Computed values

DFT-r2SCAN run on HfZrTiSi4SbSe (Cmcm) finished: volume = 18.2 Å³ per atom
DFT-r2SCAN run on Ti3Pt2C2 (P2/m) finished: volume = 12.6 Å³ per atom
r2SCAN+rVV10 run on Mg5O4(OH)F (P-3m1) finished: volume = 9.3 Å³ per atom
DFT-HSE06 run on Ga2GeO5 (Pnma) finished: volume = 12.0 Å³ per atom
DFT-r2SCAN run on Ba3Co4Al17 (Cmmm) finished: volume = 19.1 Å³ per atom
r2SCAN+rVV10 run on Hg2CdBe3Te6 (C2) finished: volume = 27.7 Å³ per atom
DFT-r2SCAN run on PrLuO3 (Pnma) finished: volume = 14.5 Å³ per atom
r2SCAN+U run on La7Ni8HfO16(O2)8 (P1) finished: volume = 12.4 Å³ per atom
DFT-PBEsol run on Sc17Zr18Mo (P312) finished: volume = 22.5 Å³ per atom
r2SCAN+rVV10 run on Pb15TiO17 (Pmm2) finished: volume = 18.6 Å³ per atom
r2SCAN+rVV10 run on Ta2WMo2O14 (C2/m) finished: volume = 14.4 Å³ per atom
r2SCAN+rVV10 run on Li3Tl2Cd6InTe4Se8 (P2) finished: volume = 29.5 Å³ per atom
DFT-r2SCAN run on YSc5N6 (C2/m) finished: volume = 11.9 Å³ per atom
DFT-r2SCAN run on YCoSn2 (P21/m) finished: volume = 22.1 Å³ per atom
r2SCAN+rVV10 run on Ag11Cd6HfSn5MoTe12Se12 (P1) finished: volume = 30.3 Å³ per atom
r2SCAN+rVV10 run on cubic BAs (F-43m) finished: volume = 13.6 Å³ per atom [lab value: volume 13.63 Å³/atom (diffraction)]
DFT-r2SCAN run on KBaTi4Si8O24 (C2/m) finished: volume = 12.2 Å³ per atom
DFT-r2SCAN run on LaNiAl (Pnma) finished: volume = 19.9 Å³ per atom
r2SCANh run on Mg7Cd3Zn2As8 (Pmm2) finished: volume = 23.6 Å³ per atom
DFT-r2SCAN run on LiCa3PtO6 (R-3c) finished: volume = 12.0 Å³ per atom
DFT-r2SCAN run on LiInO2 (P2) finished: volume = 10.9 Å³ per atom
r2SCAN+rVV10 run on Sn2AsTe (P2/m) finished: volume = 28.7 Å³ per atom
r2SCANh run on Al3TiN4 (Pmn21) finished: volume = 10.9 Å³ per atom
DFT-r2SCAN run on Ba6PbGe14Si9O54 (Pm) finished: volume = 13.8 Å³ per atom
DFT (LDA) run on O3-NaTiO2 (R-3m) finished: volume = 9.9 Å³ per atom
r2SCAN+D4 run on Hf3SbS (P4/nmm) finished: volume = 20.5 Å³ per atom
r2SCAN+rVV10 run on HgZn3S4 (I-42m) finished: volume = 20.7 Å³ per atom
r2SCAN+rVV10 run on GaAlTe2 (P63mc) finished: volume = 30.7 Å³ per atom
r2SCAN+U+rVV10 run on brannerite-type MgV2O6 (C2/m) finished: volume = 10.9 Å³ per atom [lab value: volume 11.28 Å³/atom (diffraction)]
DFT-r2SCAN run on Pt4Si (R-3m) finished: volume = 15.9 Å³ per atom
r2SCAN+rVV10 run on Cs6NbSb3 (P21/m) finished: volume = 44.7 Å³ per atom
r2SCAN+rVV10 run on BaAl2Si3S10 (P4/mcc) finished: volume = 26.2 Å³ per atom